DFT results

Ta3N5 (Cmcm) by HSE06 -> highest vibration at Γ, without the longitudinal shift, in HSE06 911 cm⁻¹, strength of the strongest infrared line in HSE06 8118 km/mol per formula unit, strength per volume of all the infrared lines in HSE06 235.20 km/mol per Å³, share of the strongest infrared line in the strength of all, in HSE06 34 %, frequency of the strongest infrared line in HSE06 469 cm⁻¹; vs experiment: Ta3N5 (orthorhombic Ta3N5, Cmcm): highest zone-centre phonon 910 cm⁻¹ (film, 300 K, Raman spectroscopy)
monoclinic Tl4SiS4 (Cc, no. 9) by HSE06 -> highest vibration at Γ, without the longitudinal shift, in HSE06 518 cm⁻¹, scattering efficiency of the strongest Raman line between 150 and 450 cm⁻¹ in HSE06 381.1 10⁻⁹ per cm and steradian, scattering efficiency of all the Raman lines between 150 and 450 cm⁻¹, longitudinal ones aside, in HSE06 1144.2 10⁻⁹ per cm and steradian, share of the strongest Raman line between 150 and 450 cm⁻¹ in the spectrum's area, in HSE06 8 %
orthorhombic tetraphosphorus triselenide (P4Se3) (Pnma, no. 62) by HSE06+D3 -> highest vibration at Γ, without the longitudinal shift, in HSE06 518 cm⁻¹, scattering efficiency of the strongest Raman line above 50 cm⁻¹ in HSE06 5712.6 10⁻⁹ per cm and steradian, share of the strongest Raman line in the spectrum's area, in HSE06 41 %, scattering efficiency of all the Raman lines above 50 cm⁻¹, longitudinal ones aside, in HSE06 13835.9 10⁻⁹ per cm and steradian, frequency of the strongest Raman line in HSE06 371 cm⁻¹
argyrodite Cu8SiS6 by HSE06 -> highest vibration at Γ, without the longitudinal shift, in HSE06 581 cm⁻¹, scattering efficiency of the strongest Raman line between 150 and 450 cm⁻¹ in HSE06 589.2 10⁻⁹ per cm and steradian, scattering efficiency of all the Raman lines between 150 and 450 cm⁻¹, longitudinal ones aside, in HSE06 1585.7 10⁻⁹ per cm and steradian, share of the strongest Raman line between 150 and 450 cm⁻¹ in the spectrum's area, in HSE06 21 %, strongest Raman line between 150 and 450 cm⁻¹ in HSE06 437 cm⁻¹